Relaxed structures from a DFT study of interstitial Pt in La2O3 (Ia-3)

They can include metastable forms and reference structures, such as a clean host or a free molecule. Learned potentials proposed many of the starting structures, and made any amorphous part.

A periodic cell (La64O96Pt, charge +2), relaxed in r2SCAN:
161
Lattice="-11.3787 -11.3787 0 -11.3787 0 -11.3787 0 -11.3787 -11.3787" pbc="T T T"
O -12.807 -12.675 -21.824
O -18.494 -18.16 -21.174
O -15.628 -15.234 -21.095
La -13.842 -11.258 -20.075
Pt -14.223 -14.223 -19.914
La -14.601 -17.186 -19.752
La -11.363 -8.525 -19.582
La -17.271 -14.312 -19.543
O -15.471 -12.869 -18.909
O -12.819 -13.213 -18.733
O -18.627 -15.98 -18.596
O -9.951 -10.286 -18.649
O -18.249 -21.148 -18.52
O -15.911 -18.735 -18.489
O -12.978 -9.959 -18.265
O -21.193 -18.566 -18.211
O -15.637 -15.769 -18.004
La -11.405 -11.39 -17.052
La -14.228 -19.628 -17.006
La -17.169 -17.175 -17.001
La -19.957 -14.581 -17.026
La -8.572 -8.904 -17.048
La -14.321 -14.041 -16.922
O -15.507 -21.309 -15.89
O -12.953 -15.636 -15.881
O -9.833 -12.85 -15.935
O -15.48 -9.923 -15.934
O -18.762 -18.599 -15.816
O -12.526 -18.638 -15.621
O -18.274 -15.525 -15.57
O -15.964 -12.944 -15.627
O -10.322 -9.867 -15.632
O -12.547 -7.279 -15.587
O -21.313 -15.911 -15.466
O -9.902 -15.909 -15.49
O -12.876 -12.586 -15.525
O -7.194 -10.261 -15.489
O -15.641 -18.293 -15.421
La -17.122 -19.954 -14.513
La -11.378 -14.243 -14.547
La -19.622 -17.075 -14.174
La -13.908 -17.092 -14.208
La -14.557 -11.373 -14.221
La -8.889 -11.4 -14.218
La -3.154 -11.35 -14.238
La -13.895 -5.695 -14.225
La -11.321 -19.866 -13.938
La -17.084 -14.24 -13.895
La -5.689 -14.198 -13.904
La -11.405 -8.549 -13.883
O -12.8 -21.528 -13.026
O -9.871 -18.185 -12.956
O -15.609 -15.908 -12.968
O -18.512 -12.533 -12.978
O -7.164 -12.535 -12.957
O -12.857 -10.215 -12.965
O -21.552 -12.92 -12.875
O -15.905 -9.791 -12.857
O -9.979 -6.82 -12.89
O -12.541 -15.488 -12.839
O -10.239 -12.966 -12.85
O -4.538 -9.803 -12.829
O -6.889 -7.288 -12.805
O -12.487 -4.123 -12.82
O -12.936 -18.515 -12.558
O -15.474 -12.842 -12.564
O -4.114 -12.805 -12.568
O -9.808 -9.909 -12.555
O -18.647 -15.601 -12.528
O -7.232 -15.594 -12.514
O -12.97 -7.146 -12.512
La -14.128 -3.024 -11.526
La -8.494 -19.541 -11.394
La -11.376 -17.063 -11.38
La -14.224 -14.555 -11.378
La -19.867 -13.865 -11.421
La -8.562 -13.902 -11.386
La -17.051 -11.378 -11.386
La -11.399 -11.386 -11.37
La -5.702 -11.387 -11.372
La -14.235 -8.867 -11.369
La -2.837 -8.815 -11.443
La -8.551 -8.22 -11.355
La -11.376 -5.722 -11.373
La -5.694 -5.688 -11.377
O -9.798 -15.605 -10.207
O -12.976 -12.838 -10.213
O -18.632 -9.882 -10.231
O -7.284 -9.934 -10.218
O -15.469 -7.108 -10.181
O -4.106 -7.15 -10.238
O -9.817 -4.216 -10.238
O -1.155 -9.708 -9.958
O -10.196 -18.678 -9.923
O -15.905 -15.495 -9.917
O -18.194 -12.954 -9.929
O -6.887 -13.011 -9.903
O -12.546 -9.786 -9.913
O -10.246 -7.254 -9.897
O -12.84 -15.915 -9.796
O -9.931 -12.536 -9.799
O -15.608 -10.204 -9.796
O -4.223 -10.207 -9.801
O -7.165 -6.855 -9.785
O -9.817 -1.086 -9.85
O -12.975 -4.197 -9.541
La -11.394 -14.226 -8.854
La -17.082 -8.544 -8.862
La -5.69 -8.517 -8.88
La -11.176 -2.753 -8.908
La -8.91 -17.092 -8.523
La -19.535 -11.356 -8.54
La -13.902 -11.38 -8.522
La -8.226 -11.382 -8.543
La -8.844 -5.687 -8.533
La -3.165 -5.692 -8.541
La -11.379 -8.555 -8.193
La -5.671 -2.846 -8.211
O -15.604 -12.537 -7.269
O -9.904 -10.215 -7.288
O -12.842 -6.861 -7.271
O -1.46 -6.867 -7.267
O -7.137 -4.536 -7.271
O -6.825 -9.815 -7.177
O -4.526 -7.286 -7.155
O -10.178 -4.055 -7.17
O -10.252 -15.497 -7.136
O -12.538 -12.954 -7.148
O -9.786 -7.134 -6.856
O -4.092 -4.235 -6.85
O -7.267 -1.465 -6.86
O -7.252 -12.85 -6.834
O -12.963 -9.919 -6.83
La -14.219 -13.894 -5.686
La -11.373 -11.378 -5.692
La -5.693 -11.343 -5.7
La -8.521 -8.85 -5.72
La -2.838 -8.203 -5.696
La -11.364 -5.674 -5.701
La -5.675 -5.687 -5.696
La -0.018 -5.692 -5.676
La -8.504 -3.168 -5.685
La -5.69 -0.009 -5.687
O -9.799 -12.845 -4.539
O -7.266 -7.162 -4.513
O -1.592 -4.227 -4.501
O -10.178 -9.78 -4.264
O -7.094 -10.252 -4.184
O -6.828 -4.101 -4.22
O -4.522 -1.577 -4.228
O -12.834 -12.536 -4.099
O -4.218 -6.857 -4.099
La -11.364 -14.204 -3.171
La -5.671 -8.526 -3.185
La -8.825 -11.371 -2.891
La -8.177 -5.667 -2.848
O -4.194 -4.478 -1.542
O -6.744 -7.203 -1.434
O -9.682 -9.844 -1.253
La -11.273 -11.267 -0.067
La -5.663 -5.676 -0.015

A periodic cell (La64O96Pt), relaxed in r2SCAN:
161
Lattice="-11.3787 -11.3787 0 -11.3787 0 -11.3787 0 -11.3787 -11.3787" pbc="T T T"
O -13.032 -12.86 -21.623
O -15.926 -15.492 -21.296
O -18.531 -18.222 -21.174
La -14.558 -17.061 -19.908
La -13.876 -11.38 -19.912
Pt -10.424 -11.379 -19.914
La -17.067 -14.214 -19.586
La -11.449 -8.455 -19.605
O -18.528 -15.903 -18.65
O -15.619 -12.535 -18.652
O -18.167 -21.149 -18.512
O -15.894 -18.64 -18.531
O -12.617 -13.032 -18.488
O -10.042 -10.033 -18.474
O -21.173 -18.491 -18.217
O -15.495 -15.61 -18.227
O -13.032 -9.898 -18.202
La -14.217 -19.577 -17.062
La -17.072 -17.066 -17.071
La -19.906 -14.544 -17.072
La -14.255 -13.913 -17.054
La -11.374 -5.68 -17.054
La -11.452 -11.375 -16.998
La -5.641 -11.382 -17.002
La -8.547 -8.834 -17.032
O -15.464 -21.289 -15.883
O -18.657 -18.528 -15.901
O -12.964 -15.617 -15.9
O -9.813 -12.835 -15.906
O -15.496 -9.903 -15.901
O -12.538 -18.651 -15.603
O -18.219 -15.486 -15.608
O -15.932 -12.945 -15.601
O -10.212 -9.79 -15.56
O -12.542 -7.27 -15.597
O -15.607 -18.222 -15.484
O -21.287 -15.903 -15.479
O -9.912 -15.907 -15.491
O -7.146 -10.204 -15.474
O -12.86 -12.557 -15.448
La -11.377 -14.234 -14.55
La -17.063 -19.902 -14.538
La -19.582 -17.066 -14.224
La -13.896 -17.067 -14.219
La -14.552 -11.37 -14.238
La -8.864 -11.379 -14.219
La -3.174 -11.385 -14.208
La -13.898 -5.689 -14.221
La -11.38 -19.9 -13.898
La -17.06 -14.23 -13.908
La -5.699 -14.226 -13.899
La -11.377 -8.531 -13.887
O -12.863 -21.577 -12.997
O -9.914 -18.229 -12.958
O -15.607 -15.912 -12.959
O -18.521 -12.548 -12.976
O -7.153 -12.542 -12.966
O -12.841 -10.217 -12.968
O -9.908 -6.851 -12.967
O -21.587 -12.967 -12.888
O -15.89 -9.784 -12.853
O -12.535 -15.482 -12.84
O -10.219 -12.968 -12.842
O -4.554 -9.81 -12.844
O -6.845 -7.269 -12.838
O -12.54 -4.107 -12.847
O -15.459 -12.846 -12.561
O -12.965 -18.52 -12.541
O -18.654 -15.605 -12.546
O -7.28 -15.605 -12.544
O -4.116 -12.854 -12.544
O -9.794 -9.923 -12.525
O -12.965 -7.151 -12.539
La -8.552 -19.602 -11.365
La -11.376 -17.063 -11.382
La -5.706 -17.065 -11.391
La -14.214 -14.56 -11.38
La -19.923 -13.922 -11.417
La -8.534 -13.893 -11.378
La -17.017 -11.375 -11.444
La -11.382 -11.388 -11.384
La -5.686 -11.388 -11.368
La -14.204 -8.86 -11.384
La -2.877 -8.846 -11.388
La -8.533 -8.213 -11.376
La -11.373 -5.697 -11.389
La -5.695 -5.692 -11.373
La -14.243 -3.186 -11.386
O -18.544 -9.886 -10.278
O -9.795 -15.597 -10.22
O -12.969 -12.849 -10.217
O -7.278 -9.92 -10.22
O -15.476 -7.146 -10.227
O -4.119 -7.15 -10.216
O -9.791 -4.267 -10.23
O -1.239 -9.73 -9.957
O -10.041 -1.347 -9.975
O -10.224 -18.627 -9.911
O -15.894 -15.498 -9.913
O -18.165 -12.989 -9.936
O -6.857 -12.967 -9.914
O -12.535 -9.797 -9.919
O -10.221 -7.289 -9.92
O -12.842 -15.919 -9.794
O -9.921 -12.539 -9.796
O -15.592 -10.222 -9.802
O -4.242 -10.226 -9.79
O -7.152 -6.856 -9.796
O -12.864 -4.569 -9.813
La -11.378 -14.227 -8.862
La -17.019 -8.483 -8.889
La -5.69 -8.546 -8.859
La -11.446 -2.926 -8.84
La -8.862 -17.056 -8.532
La -19.159 -11.379 -8.538
La -13.891 -11.379 -8.532
La -8.21 -11.38 -8.537
La -8.861 -5.704 -8.537
La -3.18 -5.699 -8.534
La -11.38 -8.535 -8.206
La -5.637 -2.894 -8.179
O -15.59 -12.537 -7.262
O -9.921 -10.222 -7.275
O -12.842 -6.842 -7.272
O -1.486 -6.811 -7.252
O -7.148 -4.536 -7.276
O -6.86 -9.79 -7.155
O -10.221 -4.134 -7.159
O -10.218 -15.47 -7.148
O -12.531 -12.963 -7.148
O -4.548 -7.269 -7.149
O -7.275 -12.837 -6.851
O -12.968 -9.91 -6.847
O -9.796 -7.163 -6.849
O -4.094 -4.233 -6.839
O -7.165 -1.492 -6.795
La -14.2 -13.897 -5.682
La -11.379 -11.373 -5.686
La -5.685 -11.366 -5.702
La -8.537 -8.864 -5.693
La -2.866 -8.194 -5.678
La -11.374 -5.696 -5.684
La -5.702 -5.693 -5.679
La -8.547 -3.157 -5.708
O -9.792 -12.835 -4.544
O -7.282 -7.148 -4.528
O -1.585 -4.226 -4.524
O -10.221 -9.788 -4.228
O -6.865 -4.096 -4.236
O -4.509 -1.593 -4.216
O -12.839 -12.537 -4.098
O -7.154 -10.211 -4.107
O -4.244 -6.84 -4.091
La -11.375 -14.224 -3.179
La -5.702 -8.527 -3.172
La -8.862 -11.375 -2.853
La -8.213 -5.688 -2.847
O -4.244 -4.538 -1.597
O -6.869 -7.28 -1.458
O -9.815 -9.923 -1.166
La -0.075 -0.008 -0.073

A periodic cell (La64O96Pt, charge -2), relaxed in r2SCAN:
161
Lattice="-11.3787 -11.3787 0 -11.3787 0 -11.3787 0 -11.3787 -11.3787" pbc="T T T"
O -13.093 -12.793 -21.652
O -15.936 -15.461 -21.29
O -18.534 -18.231 -21.161
La -13.941 -11.299 -19.908
La -14.447 -16.965 -19.79
La -17.095 -14.233 -19.579
La -11.363 -8.542 -19.581
O -15.631 -12.539 -18.694
O -9.876 -10.19 -18.654
O -18.584 -15.915 -18.643
O -12.781 -15.576 -18.596
O -12.608 -12.753 -18.619
O -18.209 -21.145 -18.52
O -15.907 -18.649 -18.494
O -21.161 -18.528 -18.223
O -15.657 -15.583 -18.178
O -12.91 -9.884 -18.218
La -11.544 -16.943 -17.158
La -14.102 -14.013 -17.207
La -14.218 -19.584 -17.057
La -17.098 -17.074 -17.062
La -19.925 -14.555 -17.064
La -11.298 -11.458 -17.142
La -17.057 -11.426 -17.064
La -8.524 -8.863 -17.058
La -11.379 -5.699 -17.07
O -18.678 -18.527 -15.874
O -15.481 -9.96 -15.919
O -15.439 -21.266 -15.845
O -9.735 -12.811 -15.78
O -12.981 -15.579 -15.727
O -12.539 -18.569 -15.639
O -18.259 -15.476 -15.589
O -15.924 -12.981 -15.604
O -10.202 -9.805 -15.614
O -12.529 -7.282 -15.624
O -15.618 -18.211 -15.46
O -21.303 -15.908 -15.483
O -9.876 -15.847 -15.531
O -12.791 -12.559 -15.538
O -7.125 -10.198 -15.463
La -17.07 -19.888 -14.531
La -11.372 -14.215 -14.518
La -14.536 -11.444 -14.265
La -19.596 -17.049 -14.207
La -13.912 -17.046 -14.19
La -3.174 -11.374 -14.208
La -8.847 -11.333 -14.184
La -13.902 -5.717 -14.249
La -11.379 -19.875 -13.92
La -17.082 -14.207 -13.89
La -5.674 -14.225 -13.851
La -11.401 -8.574 -13.925
O -12.866 -21.53 -13.011
O -9.92 -18.215 -12.951
O -12.843 -10.268 -12.969
O -9.92 -6.904 -13.021
O -15.621 -15.897 -12.931
O -21.634 -12.958 -12.86
O -18.553 -12.523 -12.95
O -7.161 -12.54 -12.95
O -12.566 -4.118 -12.914
O -12.53 -15.463 -12.776
O -10.209 -12.956 -12.795
O -15.906 -9.83 -12.847
O -4.554 -9.79 -12.829
O -6.847 -7.256 -12.828
O -12.997 -7.207 -12.611
O -12.958 -18.516 -12.53
O -18.663 -15.587 -12.519
O -7.289 -15.618 -12.514
O -15.481 -12.854 -12.535
O -4.14 -12.829 -12.544
O -9.814 -9.912 -12.518
La -11.407 -22.734 -11.399
La -8.537 -19.613 -11.36
La -11.381 -17.065 -11.362
La -17.085 -17.03 -11.373
La -8.533 -13.897 -11.362
La -17.08 -11.394 -11.359
La -11.389 -11.382 -11.366
La -5.702 -11.368 -11.369
La -14.24 -8.871 -11.381
La -2.864 -8.832 -11.392
La -8.552 -8.204 -11.399
La -11.402 -5.725 -11.44
La -14.276 -3.207 -11.443
La -14.235 -14.548 -11.348
La -19.988 -13.878 -11.312
La -17.048 -5.717 -11.338
O -9.881 -4.299 -10.377
O -9.796 -15.605 -10.207
O -12.964 -12.848 -10.202
O -18.647 -9.918 -10.206
O -7.297 -9.905 -10.225
O -15.494 -7.176 -10.234
O -4.126 -7.134 -10.228
O -12.977 -4.658 -10.048
O -9.881 -0.932 -9.963
O -10.212 -18.655 -9.915
O -15.916 -15.483 -9.885
O -18.201 -12.964 -9.883
O -6.868 -12.936 -9.914
O -12.54 -9.796 -9.916
O -1.196 -9.739 -9.931
O -10.209 -7.298 -9.934
O -12.846 -15.917 -9.766
O -9.919 -12.534 -9.766
O -15.602 -10.23 -9.783
O -4.276 -10.167 -9.811
O -7.174 -6.837 -9.802
La -11.376 -14.228 -8.852
La -17.042 -8.517 -8.857
La -5.708 -8.522 -8.861
La -11.77 -2.9 -8.894
La -8.817 -5.695 -8.595
La -8.865 -17.074 -8.53
La -19.59 -11.423 -8.497
La -13.894 -11.384 -8.525
La -8.213 -11.367 -8.523
La -3.176 -5.702 -8.52
La -11.378 -8.537 -8.213
La -5.726 -2.878 -8.153
Pt -9.337 -2.939 -7.802
O -15.564 -12.558 -7.277
O -9.913 -10.2 -7.259
O -12.864 -7.025 -7.281
O -1.449 -6.853 -7.28
O -6.864 -9.776 -7.152
O -4.492 -7.332 -7.155
O -7.027 -4.696 -7.226
O -10.231 -15.49 -7.149
O -12.52 -12.976 -7.139
O -7.302 -12.84 -6.85
O -9.807 -7.04 -6.895
O -12.976 -9.961 -6.822
O -4.074 -4.249 -6.823
O -7.078 -1.418 -6.69
La -14.23 -13.897 -5.682
La -11.382 -11.379 -5.684
La -16.988 -11.309 -5.702
La -8.546 -8.83 -5.692
La -2.819 -8.25 -5.687
La -5.657 -5.756 -5.671
La -8.296 -3.024 -5.365
O -1.591 -4.24 -4.553
O -9.795 -12.836 -4.529
O -7.278 -7.192 -4.496
O -10.228 -9.769 -4.241
O -4.539 -1.579 -4.211
O -12.847 -12.534 -4.093
O -7.173 -10.236 -4.123
O -4.203 -6.939 -4.077
O -6.695 -4.228 -4.111
La -11.388 -14.229 -3.177
La -5.69 -8.588 -3.163
La -8.876 -11.378 -2.837
La -8.198 -5.731 -2.822
O -4.239 -4.551 -1.59
O -6.857 -7.304 -1.446
O -9.817 -9.884 -1.195

A periodic cell (La64O96Pt, charge -4, atomic moments summing to 0.8 μB), relaxed in r2SCAN:
161
Lattice="-11.3787 -11.3787 0 -11.3787 0 -11.3787 0 -11.3787 -11.3787" pbc="T T T"
O -13.08 -12.807 -21.666
O -15.939 -15.467 -21.3
O -18.534 -18.213 -21.154
La -11.761 -14.268 -20.243
La -13.985 -11.246 -19.851
La -14.451 -16.958 -19.794
La -17.106 -14.24 -19.586
La -11.352 -8.556 -19.581
O -15.621 -12.634 -18.717
O -18.599 -15.921 -18.634
O -12.808 -15.575 -18.601
O -12.622 -12.742 -18.616
O -9.844 -10.193 -18.647
O -18.19 -21.136 -18.511
O -15.912 -18.648 -18.492
O -21.154 -18.528 -18.223
O -15.67 -15.605 -18.174
O -12.808 -9.878 -18.18
La -11.554 -16.939 -17.171
La -14.115 -14.015 -17.212
La -11.282 -11.472 -17.151
La -14.222 -19.583 -17.057
La -17.11 -17.078 -17.062
La -19.92 -14.541 -17.066
La -8.515 -8.87 -17.061
La -11.391 -5.714 -17.075
O -18.688 -18.524 -15.863
O -15.432 -21.262 -15.847
O -9.726 -12.831 -15.774
O -15.468 -9.949 -15.836
O -12.993 -15.584 -15.724
O -12.551 -18.578 -15.638
O -18.263 -15.474 -15.59
O -15.901 -12.967 -15.619
O -10.182 -9.815 -15.611
O -12.519 -7.294 -15.644
O -15.623 -18.205 -15.463
O -21.304 -15.911 -15.488
O -9.902 -15.871 -15.5
O -12.778 -12.561 -15.538
O -7.122 -10.194 -15.454
La -17.068 -19.887 -14.533
La -11.375 -14.221 -14.519
La -14.524 -11.444 -14.265
La -13.907 -5.735 -14.276
La -19.603 -17.04 -14.192
La -13.919 -17.046 -14.187
La -3.172 -11.373 -14.214
La -8.844 -11.348 -14.191
La -11.379 -19.871 -13.925
La -17.08 -14.189 -13.905
La -5.685 -14.225 -13.867
La -11.398 -8.578 -13.946
O -12.869 -21.516 -13.029
O -7.169 -12.553 -12.958
O -18.539 -12.51 -12.966
O -12.826 -10.271 -12.966
O -9.92 -6.918 -13.035
O -9.927 -18.208 -12.943
O -15.621 -15.891 -12.932
O -21.637 -12.961 -12.876
O -4.558 -9.791 -12.855
O -12.583 -4.128 -12.936
O -12.542 -15.46 -12.772
O -10.221 -12.958 -12.794
O -15.879 -9.802 -12.838
O -6.848 -7.255 -12.829
O -4.137 -12.834 -12.562
O -13.012 -7.221 -12.642
O -12.954 -18.506 -12.535
O -18.646 -15.579 -12.522
O -7.29 -15.617 -12.502
O -15.474 -12.854 -12.544
O -9.804 -9.921 -12.517
La -11.42 -22.746 -11.411
La -8.542 -19.614 -11.356
La -11.391 -17.065 -11.359
La -8.539 -13.897 -11.367
La -17.073 -11.366 -11.372
La -11.388 -11.377 -11.368
La -5.703 -11.372 -11.382
La -14.232 -8.865 -11.384
La -2.865 -8.833 -11.397
La -8.538 -8.213 -11.387
La -11.416 -5.733 -11.449
La -5.71 -5.66 -11.356
La -14.265 -3.204 -11.446
La -14.252 -14.543 -11.344
La -19.96 -13.882 -11.263
La -17.047 -5.717 -11.348
O -9.928 -4.302 -10.501
O -9.805 -15.6 -10.209
O -12.969 -12.844 -10.21
O -18.633 -9.884 -10.21
O -7.29 -9.92 -10.229
O -15.489 -7.169 -10.236
O -4.104 -7.139 -10.218
O -12.98 -4.649 -10.045
O -9.84 -0.82 -10.024
O -10.212 -18.645 -9.917
O -15.924 -15.486 -9.885
O -18.068 -12.867 -9.903
O -6.88 -12.944 -9.926
O -4.26 -10.198 -9.911
O -12.536 -9.797 -9.916
O -1.205 -9.727 -9.925
O -10.208 -7.316 -9.941
O -12.846 -15.902 -9.77
O -9.929 -12.538 -9.769
O -15.588 -10.203 -9.777
O -7.154 -6.853 -9.803
La -11.385 -14.224 -8.854
La -17.045 -8.514 -8.857
La -5.639 -8.574 -8.806
La -8.792 -5.694 -8.614
La -8.875 -17.07 -8.53
La -19.576 -11.447 -8.501
La -13.904 -11.386 -8.53
La -8.222 -11.361 -8.528
La -3.183 -5.682 -8.511
La -11.375 -8.535 -8.213
La -5.785 -2.89 -8.17
Pt -9.201 -2.977 -7.984
O -15.561 -12.541 -7.277
O -9.94 -10.212 -7.264
O -12.875 -7.027 -7.291
O -1.452 -6.859 -7.302
O -10.236 -15.481 -7.152
O -6.952 -9.752 -7.165
O -4.517 -7.219 -7.16
O -7.04 -4.746 -7.16
O -12.519 -12.972 -7.147
O -7.299 -12.831 -6.872
O -9.834 -7.043 -6.887
O -12.991 -9.961 -6.824
O -4.08 -4.216 -6.824
O -7.064 -1.414 -6.645
La -5.608 -11.347 -5.759
La -2.875 -8.302 -5.753
La -14.235 -13.894 -5.7
La -11.39 -11.374 -5.684
La -16.983 -11.317 -5.703
La -8.559 -8.817 -5.689
La -5.65 -5.727 -5.644
La -8.353 -3.056 -5.423
O -1.594 -4.246 -4.574
O -9.804 -12.837 -4.542
O -7.287 -7.185 -4.479
O -10.242 -9.775 -4.244
O -4.521 -1.584 -4.211
O -12.844 -12.537 -4.094
O -7.167 -10.215 -4.135
O -4.207 -6.955 -4.076
O -6.737 -4.207 -4.1
La -11.386 -14.233 -3.176
La -5.69 -8.586 -3.152
La -8.863 -11.385 -2.846
La -8.207 -5.721 -2.82
O -4.248 -4.559 -1.61
O -6.865 -7.304 -1.433
O -9.808 -9.874 -1.221

A periodic cell (La64O96Pt, charge -3, atomic moments summing to 0.4 μB), relaxed in r2SCAN:
161
Lattice="-11.3787 -11.3787 0 -11.3787 0 -11.3787 0 -11.3787 -11.3787" pbc="T T T"
O -13.091 -12.792 -21.667
O -15.936 -15.46 -21.295
O -18.531 -18.232 -21.157
La -13.934 -11.297 -19.92
La -14.438 -16.962 -19.798
La -17.091 -14.229 -19.58
La -11.36 -8.539 -19.589
O -15.625 -12.533 -18.701
O -9.882 -10.183 -18.662
O -18.583 -15.91 -18.648
O -12.776 -15.572 -18.605
O -12.602 -12.751 -18.634
O -18.217 -21.157 -18.501
O -15.904 -18.64 -18.499
O -21.16 -18.521 -18.234
O -15.651 -15.581 -18.184
O -12.923 -9.873 -18.238
La -11.539 -16.934 -17.169
La -14.098 -14.007 -17.22
La -14.227 -19.597 -17.064
La -17.095 -17.07 -17.066
La -19.922 -14.554 -17.068
La -17.049 -11.418 -17.071
La -11.314 -11.441 -17.143
La -8.521 -8.856 -17.06
La -11.374 -5.7 -17.073
La -5.693 -11.396 -16.995
La -8.285 -14.358 -16.675
O -15.456 -21.278 -15.85
O -18.678 -18.501 -15.882
O -15.475 -9.956 -15.925
O -9.834 -12.812 -15.81
O -12.985 -15.578 -15.736
O -12.539 -18.569 -15.648
O -18.256 -15.467 -15.593
O -15.931 -12.976 -15.61
O -10.202 -9.808 -15.626
O -12.518 -7.287 -15.632
O -15.61 -18.204 -15.475
O -21.297 -15.907 -15.488
O -9.879 -15.841 -15.49
O -12.824 -12.553 -15.548
O -7.144 -10.122 -15.438
La -17.061 -19.879 -14.534
La -11.383 -14.206 -14.518
La -14.538 -11.44 -14.27
La -13.91 -5.715 -14.258
La -19.594 -17.045 -14.209
La -13.911 -17.047 -14.198
La -8.803 -11.39 -14.221
La -3.161 -11.368 -14.215
La -11.373 -19.863 -13.929
La -17.081 -14.204 -13.895
La -5.726 -14.167 -13.892
La -11.385 -8.592 -13.935
O -12.858 -21.508 -13.023
O -18.547 -12.514 -12.963
O -12.837 -10.276 -12.973
O -9.918 -6.909 -13.035
O -9.914 -18.215 -12.948
O -15.62 -15.894 -12.943
O -21.629 -12.957 -12.876
O -15.903 -9.826 -12.853
O -12.568 -4.118 -12.928
O -12.539 -15.466 -12.777
O -10.211 -12.967 -12.796
O -7.162 -12.493 -12.836
O -4.541 -9.776 -12.824
O -6.844 -7.243 -12.835
O -4.14 -12.815 -12.552
O -13 -7.213 -12.623
O -12.951 -18.506 -12.534
O -18.657 -15.581 -12.524
O -7.295 -15.603 -12.514
O -15.478 -12.854 -12.543
O -9.804 -9.923 -12.523
La -11.407 -5.727 -11.454
La -14.288 -3.206 -11.465
La -11.408 -22.732 -11.418
La -8.528 -19.61 -11.361
La -11.373 -17.058 -11.369
La -17.081 -17.025 -11.379
La -14.231 -14.543 -11.353
La -8.527 -13.885 -11.353
La -17.077 -11.391 -11.365
La -11.377 -11.378 -11.372
La -14.239 -8.872 -11.386
La -2.857 -8.819 -11.396
La -8.547 -8.214 -11.412
La -17.043 -5.71 -11.352
La -19.986 -13.873 -11.313
La -5.685 -11.363 -11.35
O -9.885 -4.301 -10.406
O -9.801 -15.602 -10.201
O -12.966 -12.846 -10.203
O -18.633 -9.912 -10.215
O -7.292 -9.896 -10.212
O -15.491 -7.179 -10.234
O -4.12 -7.121 -10.235
O -12.975 -4.652 -10.061
O -9.881 -0.907 -9.999
O -10.21 -18.652 -9.92
O -15.899 -15.479 -9.902
O -18.188 -12.966 -9.915
O -6.862 -12.932 -9.884
O -12.544 -9.797 -9.919
O -1.188 -9.734 -9.942
O -10.212 -7.305 -9.95
O -12.84 -15.915 -9.772
O -9.92 -12.527 -9.759
O -15.601 -10.231 -9.787
O -4.26 -10.138 -9.795
O -7.173 -6.838 -9.828
La -11.38 -14.223 -8.854
La -5.708 -8.505 -8.866
La -11.748 -2.897 -8.905
La -17.045 -8.53 -8.842
La -8.811 -5.696 -8.607
La -8.865 -17.07 -8.536
La -19.594 -11.433 -8.508
La -13.907 -11.389 -8.515
La -8.203 -11.361 -8.522
La -3.17 -5.692 -8.523
La -11.375 -8.54 -8.219
La -5.721 -2.879 -8.17
Pt -9.32 -2.984 -7.763
O -15.561 -12.57 -7.258
O -9.908 -10.198 -7.264
O -12.863 -7.027 -7.287
O -1.442 -6.845 -7.286
O -6.983 -4.738 -7.294
O -10.232 -15.483 -7.151
O -6.858 -9.766 -7.152
O -4.474 -7.335 -7.167
O -12.506 -12.966 -7.146
O -9.809 -7.043 -6.9
O -7.297 -12.835 -6.841
O -12.97 -9.961 -6.827
O -4.057 -4.254 -6.828
O -7.093 -1.421 -6.808
La -14.215 -13.9 -5.69
La -11.377 -11.375 -5.688
La -8.546 -8.827 -5.698
La -2.814 -8.244 -5.694
La -5.655 -5.754 -5.685
O -1.575 -4.246 -4.558
O -9.786 -12.834 -4.54
O -7.274 -7.205 -4.503
O -10.223 -9.765 -4.246
O -4.441 -1.601 -4.196
O -12.815 -12.523 -4.093
O -7.164 -10.236 -4.128
O -4.198 -6.945 -4.089
O -6.678 -4.283 -4.115
La -11.382 -14.228 -3.185
La -5.684 -8.584 -3.17
La -8.869 -11.376 -2.847
La -8.187 -5.723 -2.826
O -4.245 -4.557 -1.604
O -6.849 -7.306 -1.448
O -9.807 -9.879 -1.209
